HSE06+D3 run on GaS (R-3m), +2% biaxial strain in the (10-10) plane finished: electron effective mass = 0.53 m_e
PBEsol run on AuCu3-type Tl₃Y (Pm-3m) finished: ρ_calc = 11.40 g/cm^3, avg. NN distance r_NN = 3.306 Å, length of lattice vector a = 4.676 Å, average distance from the Y site to its 12 nearest neighbors = 3.306 Å; vs lab value: a = 4.68 Å (diffraction)
rVV10 run on C4Br6 (R-3m), at 4.5 GPa finished: theoretical E_g^dir = 1.790 eV
AM05 run on monoclinic Al₂CaO₄ (P2₁/m) (remark: doubtful: it includes the strain energy of another functional's geometry) finished: enthalpy of formation = -3.08 eV/atom; vs lab value: Al2CaO4 (P21/c): formation enthalpy = -2327 kJ/mol, or -3.445 eV/atom (298 K)
BEEF-vdW run on CaWO4 (I41/a) finished: atomic volume = 13.8 Å3/atom; vs lab value: volume = 13.03 Å³/atom (diffraction)
PBEsol+DMFT run on LaPd4Al (Cmmm) finished: max. long-lived d moment (PM state) = 0.007 μB, largest instantaneous d-shell magnetic moment = 0.696 μB, quasiparticle mass renormalisation = 1.014
MVS run on CO2 (P42/mnm) finished: lowest photon energy hν with α ≥ 10 μm⁻¹ = 9.232 eV, optical reflectance for 589 nm light = 3.560 %, refractive index at a wavelength of 589 nm = 1.465, extinction coefficient k at 589 nm = 0.000, refractive index at a wavelength of 193 nm = 1.621, extinction coefficient k at 193 nm = 0.000; vs lab value: CO2 (cubic): refractive index = 1.4 (at 589 nm, solid CO2)
rev-vdW-DF2 run on trigonal Pt₃S₂Se₂Te₂ (P3m1) finished: atomic volume = 21.0 Å3/atom
MACE-MPA-0+D3(BJ) (machine-learned potential) run on orthorhombic AgSbS₂ (Pma2) finished: atomic volume = 21.9 Å3/atom; vs lab value: AgSbS2 (C2/c): volume = 23.17 Å³/atom (diffraction)
MGGAC run on chalcopyrite ZnSnP2 (I-42d) finished: median photon energy hν for optical transitions = 4.972 eV
MS-PBEl run on rhombohedral Ni₃PtPd₂ (R-3m), keeping the Co₂PtNi₃ lattice finished: electronic density of states near the Fermi level (within about 0.4 eV) = 0.872 states/eV per atom, spin polarisation near the Fermi level = -40.73 %, largest single-site spin moment (m_max) = 0.864 μB
PET-OMat-S (machine-learned potential) run on GaB2As3 (P63mc), +0.5% biaxial strain in the (0001) plane finished: atomic volume = 17.0 Å3/atom
r2SCAN run on Ce2CuRuSi2 (P-4m2), +1.5% biaxial strain in the (001) plane finished: magnetic moment per atom = 0.45 μ_B/atom
r2SCAN run on tetragonal Ga₂NbV₂ (P4/mbm), -1.6% uniaxial deformation along [110] finished: atomic volume = 14.8 Å3/atom
r2SCAN run on PdCo2Ni2Si10 (R3m), at 3 GPa finished: electronic density of states near the Fermi level (within about 0.4 eV) = 0.200 states/eV per atom
PBEsol run on Li2TiF6 (P42/mnm) finished: static dielectric constant = 8.8